HgAgF6 (P-1, triclinic); r2SCAN; net magnetic moment 0.00 μB per atom
Fe3Al2Si4 (Cmcm), (131) surface, no spin; r2SCAN; work function 4.40 eV
Sn2Ni5Li5O12 (C2, monoclinic); r²SCAN+U, with HSE06's ε∞; largest coupling of a longitudinal thickness vibration 0.4 %; largest longitudinal piezoelectric voltage coefficient 13.2 mV m/N; largest harvesting figure e31,f²/ε 0.8 GPa; largest coupling of a shear thickness vibration 0.4 %
C-type lutetium oxide; r²SCANh; theoretical band gap 5.05 eV [lab value: band gap 5.5 eV (optical edge)]
BeGeAs2 (I-42d); r2SCAN; lattice thermal conductivity in its best direction at 300 K by the Boltzmann equation in r2SCAN 46.36 W/(m K)
MoVCrO7 (P-1, triclinic); Boltzmann equation in the hybrid HSE06; share of the lattice thermal conductivity that is tunnelling between modes at 300 K by the Boltzmann equation in HSE06 11.33 %; mean width of the phonons, as a share of their frequency, at 300 K by the Boltzmann equation in HSE06 2.13 %
Rh7Ca3B2 (R-3m, rhombohedral); r2SCAN; net magnetic moment 0.00 μB per atom
stannite Cu2CdSiTe4 (I-42m), temperature: 600, carriers: electrons, doping: 19; r2SCAN; share of polar phonons in the pure crystal's scattering of electrons at 600 K 84 %; rate at which polar phonons scatter electrons in the pure crystal at 600 K 31.1 per ps; conductivity with 10¹⁹ electrons per cm³ at 600 K by AMSET 228 S/cm; electrons' deformation potential 5.0 eV; electronic permittivity, as AMSET was given it 10.8; static permittivity, as AMSET was given it 12.7
Sb4S3 (Pnma, orthorhombic); r²SCAN+D3; Debye mean of the sound speeds 1.34 km/s; highest sound speed in any direction 2.35 km/s; lowest sound speed in any direction 0.91 km/s; acoustic impedance of a polycrystal 9.5 MRayl; least lattice thermal conductivity at 300 K by Cahill's model 0.26 W/(m K)
chalcopyrite magnesium silicon arsenide, temperature: 300, mass of: Si, mass: 116.2; Boltzmann equation in r²SCAN, with Si's mass set to 116.2; share of the lattice thermal conductivity that is tunnelling between modes at 300 K by the Boltzmann equation in r2SCAN, with one element's mass changed 0.84 %; share of the heat-carrying phonons' scattering that is by four-phonon collisions at 300 K by the Boltzmann equation in r2SCAN, with one element's mass changed 7.4 %; free path beyond which half of the heat is carried at 300 K by the Boltzmann equation in r2SCAN, with one element's mass changed 160.4 nm; lattice thermal conductivity along a at 300 K by the Boltzmann equation in r2SCAN, with one element's mass changed 14.63 W/(m K); lattice thermal conductivity along b at 300 K by the Boltzmann equation in r2SCAN, with one element's mass changed 14.63 W/(m K); lattice thermal conductivity along c at 300 K by the Boltzmann equation in r2SCAN, with one element's mass changed 16.01 W/(m K)
ZnWO4 (P2/c); AMSET without the carriers' screening of phonons (r²SCAN's bands fitted to HSE06's, with spin-orbit coupling); share of polar phonons in the pure crystal's scattering of electrons at 900 K 99 %; ratio of the best axis's peak power factor with electrons at 900 K by AMSET to the worst axis's at that doping 1.5; peak power factor with electrons at 900 K by AMSET along the best axis 2.3 μW/(cm K²); conductivity with 10¹⁹ electrons per cm³ at 900 K by AMSET 2 S/cm; mobility with 10¹⁹ electrons per cm³ at 900 K by AMSET 1 cm²/(V s)
cubic perovskite PaKO3; r2SCAN; net magnetic moment 0.00 μB per atom
Sb4Se3S3 (P21/m); r²SCAN+rVV10; theoretical Kane energy of the transition across the least direct gap 0.45 eV
Nd2BaO4 (Pnma, orthorhombic); r²SCAN, of the electrons alone, at long wavelengths; birefringence 0.045; refractive index 2.051
Bi2La2Ca3SrO12 (P1, triclinic); r²SCANh; electronic permittivity 3.95; lowest optical vibration at Γ 71 cm⁻¹; highest vibration at Γ, with the longitudinal shift 648 cm⁻¹
AlRhO3 (P21/m), temperature: 300; Boltzmann equation in PET-MAD, on a structure that the potential relaxed and DFT didn't; share of the lattice thermal conductivity that is tunnelling between modes at 300 K by the Boltzmann equation in a learned potential 0.78 %; share of the heat-carrying phonons' scattering that is by four-phonon collisions at 300 K by the Boltzmann equation in a learned potential 5.1 %; free path beyond which half of the heat is carried at 300 K by the Boltzmann equation in a learned potential 117.0 nm; lattice thermal conductivity along a at 300 K by the Boltzmann equation in a learned potential 20.23 W/(m K); lattice thermal conductivity along b at 300 K by the Boltzmann equation in a learned potential 50.59 W/(m K); lattice thermal conductivity along c at 300 K by the Boltzmann equation in a learned potential 22.47 W/(m K)
AlIn3O6 (R-3, rhombohedral); r2SCAN; net magnetic moment 0.00 μB per atom
IrSc3 (Pnma, orthorhombic); r2SCAN; net magnetic moment 0.00 μB per atom
(101) OsRb2O2F4 surface (I4/mmm, tetragonal); r²SCAN+rVV10; surface energy 0.19 J/m²
zinc-blende GeSi (F-43m); G0W0 from r²SCAN; complexity factor of the holes by G0W0 2.3; hole mass by G0W0, in the lightest direction 0.32 mₑ; hole mass by G0W0, in the heaviest direction 0.32 mₑ; assured complexity factor of the holes by G0W0 2.3; assured density-of-states mass of the holes by G0W0 0.56 mₑ
(10-12) GaInPd2 surface (P6_3/mmc, hexagonal); r2SCAN; surface energy 1.22 J/m²
(110) defect chalcopyrite mercury gallium telluride surface; r²SCAN+rVV10 (remark: may be polar); surface energy 0.50 J/m²
Nb3TiC4 (Cmmm, orthorhombic); PBEsol; shear modulus 215 GPa; Young's modulus 524 GPa
Al3Hf3N (Fd-3m, cubic); Boltzmann equation in r²SCAN (remark: without scattering by electrons; metallic, and in good metals electrons carry most of the heat; the lattice part leaves out scattering by electrons, so may be too high); ratio of the best direction's lattice thermal conductivity to the worst's at 300 K by the Boltzmann equation in r2SCAN 1.00; lattice thermal conductivity in its worst direction at 300 K by the Boltzmann equation in r2SCAN 6.21 W/(m K); mean lattice thermal conductivity in r2SCAN at 300 K 6.2 W/(m K)
Ga2ZnTi (P4/mmm, tetragonal); r2SCAN; product of λ and the phonons' mean square energy in r2SCAN, with any correction for spin-orbit coupling 114 meV²; logarithmic mean energy of the phonons that couple 22.6 meV
ilmenite-type zinc metatitanate (R-3, rhombohedral); r²SCAN+U; bulk modulus 194 GPa
(0001) D019 PtCo3 surface; r2SCAN; work function 4.91 eV
GaAgPt2 (P4/mmm, tetragonal); r2SCAN; plasma frequency along a 3.13 eV; plasma frequency along b 3.13 eV; plasma frequency along c 3.61 eV
RhAgK2Br6 (P-3m1, trigonal); r²SCAN+rVV10 with independent particles and HSE06's gap, at long wavelengths; long-wave birefringence by independent particles 0.005; long-wave refractive index by independent particles 1.99
rhodium dioxide (RhO2) (Pa-3, cubic); r2SCAN; volume 9.5 Å³ per atom
PtGeS (Pca2_1, orthorhombic); ensemble Monte Carlo (on r²SCAN's valleys corrected by HSE06) (remark: with couplings borrowed from higher states); fall of the electrons' velocity between the field of its maximum and twice that field 15 %; maximum drift velocity of electrons 1.02 10⁷ cm/s; field at which electrons reach 90% of their maximum velocity 12 kV/cm; electron mobility along the field by Monte Carlo 1100 cm²/(V s); mean energy of electrons at 100 kV/cm 0.324 eV; mean velocity of electrons over their first 50 nm at 100 kV/cm 1.40 10⁷ cm/s
As4SeS2 (R-3m, rhombohedral); r²SCAN+rVV10; net magnetic moment 0.00 μB per atom